According to HSE06, LiCrTe2 (lithium chromium telluride) (P-3m1) (spins parallel) has a net magnetization of 0.75 μB per atom.
According to PBEsol, a sheet of PuCl3 (remark: without LO-TO splitting) has an ω_max(Γ) of 245 cm⁻¹.
At the MN12-SX level, ZnCN2 (R-3m) shows a calculated lowest direct bandgap of 4.401 eV.
At the SevenNet-0 (machine-learned potential) level, MgSc2SnO6 (P-6m2) shows a compression modulus of 150 GPa.
At the PET-OMat-S (machine-learned potential) level, intermetallic Mo5WRu4 (P4/mmm) shows a cell volume per atom of 15.2 Å^3/atom.
At the SCAN level, SrAu2B2 (Fddd) shows a D(E) averaged from about 0.2 eV below to about 0.2 eV above E_F of 0.358 states/eV per atom.
At the r²SCAN level, intermetallic Al5PtPd2 (I4/mmm) (on the lattice of Al5PtNi2) shows an average distance from each atom to its closest neighbor of 2.553 Å and a mean bond length between the Pd site and its 12 nearest neighbours of 2.640 Å.
At the HSE06 level, Rb2KAs (rubidium potassium arsenide) (P63/mmc) (+1% biaxial strain in the (0001) plane, other dimensions held) shows an average distance from each atom to its closest neighbor of 3.529 Å, a distance from rubidium to the closest atom in its first coordination shell of 3.614 Å and a longest Rb–neighbour distance in the first coordination sphere of 3.902 Å.
At the Stillinger-Weber (force field) level, Cd3Hg2S5 (Imm2) (+1.5% biaxial strain in the (001) plane, other dimensions held) shows a strain energy per atom of 5.059 meV atom⁻¹ and a mean in-plane stress σ_∥ (positive = tensile) of 2.098 GPa.
At the rev-vdW-DF2 level, SOI2 (P21/m) shows a m_e* of 0.59 mₑ.
At the PBEsol level, intermetallic PtAlIn (P4/nmm) (+1.5% uniaxial strain along [100]) shows a cell volume per atom of 19.3 Å^3/atom.
At the r²SCAN level, intermetallic V7Ni (Im-3m) shows a D(E) averaged from about 0.2 eV below to about 0.2 eV above E_F of 1.212 states/eV per atom, a modulus of rigidity (Hill average) of 35.57 GPa, a VRH Young's modulus of 100.7 GPa, a stiffness matrix element C11 of 310.1 GPa, a stiffness matrix element C12 of 145.3 GPa and a stiffness matrix element C44 of 18.64 GPa.
According to r²SCAN, MgZnSiAl2 (I4mm) (+2% uniaxial strain along [110]) has an a of 4.048 Å, a c-axis lattice parameter of 10.81 Å, a mass per unit volume of 3.222 g/cm3, an average distance from each atom to its closest neighbor of 2.543 Å, a distance from magnesium to the closest atom in its first coordination shell of 2.993 Å and a longest Mg–neighbour distance in the first coordination sphere of 3.513 Å.
According to PBEsol, CdS (cadmium sulfide) (P63mc) has a mass per unit volume of 4.835 g/cm3, an average distance from each atom to its closest neighbor of 2.525 Å, an a of 4.127 Å, a c-axis lattice parameter of 13.46 Å and a mean bond length between the Cd site and its 4 nearest neighbours of 2.526 Å. When CdS (greenockite, hexagonal, P63mc) is measured, the density is 4.82 g/cm³.
According to PBEsol, Au2GaSn2 (Cmc21) has a D(E) averaged from about 0.2 eV below to about 0.2 eV above E_F of 0.260 states/eV per atom, a modulus of rigidity (Hill average) of 19.08 GPa, a VRH Young's modulus of 52.59 GPa, a Hill-averaged Poisson ratio of 0.378, a longitudinal wave velocity of the polycrystalline aggregate of 3.143 km/s and a polycrystalline shear wave velocity of 1.393 km/s.
At the WC level, RbInS2 (rubidium indium sulfide) (R-3m) shows a cell volume per atom of 25.1 Å^3/atom. Experimentally, RbInS2 (C2/c) has a volume of 29.33 Å³/atom (diffraction).
At the LDA level, CrMn2Cl6 (C2/m) (remark: doubtful: it includes the strain energy of another functional's geometry) shows an enthalpy of formation of -1.12 eV per atom.
At the PBEsol level, SrZn3Ga (I4mm) (+1.5% biaxial strain in the (110) plane) shows a cell volume per atom of 19.9 Å^3/atom.
According to HSE12+SOC, ZrTa3Pt2Ge4 (zirconium tantalum platinum germanide) (Cm) (-0.5% uniaxial strain along [001]) has a D(E) averaged from about 0.2 eV below to about 0.2 eV above E_F of 0.269 states/eV per atom.
According to PBEsol, intermetallic Co2Pt3Ni2 (I4mm) (+2.4% uniaxial strain along [110]) has a D(E) averaged from about 0.2 eV below to about 0.2 eV above E_F of 1.174 states/eV per atom, a DOS spin polarization near E_F of -59.49 %, a largest single-site spin moment (m_max) of 1.945 μB, a strain energy per atom of 4.922 meV atom⁻¹ and a uniaxial normal stress (compression negative) of 5.290 GPa.
According to MACE-MPA-0 (machine-learned potential), intermetallic LaCe2Sn3Bi6 (C2/m) (+3% uniaxial strain along [010], other dimensions held) has a strain energy per atom of 4.081 meV atom⁻¹ and a uniaxial normal stress (compression negative) of 1.382 GPa.
At the HSE06 level, ScPt5Sb (P4/mmm) shows a compression modulus of 197 GPa.
According to GAM, ThCuPO (P4/nmm) has a D(E) averaged from about 0.2 eV below to about 0.2 eV above E_F of 0.064 states/eV per atom.
At the PBEsol level, CrNi2AuN (chromium nickel gold nitride) (P4/mmm) (remark: not the ground state; doubtful) shows a D(E) averaged from about 0.2 eV below to about 0.2 eV above E_F of 0.674 states/eV per atom.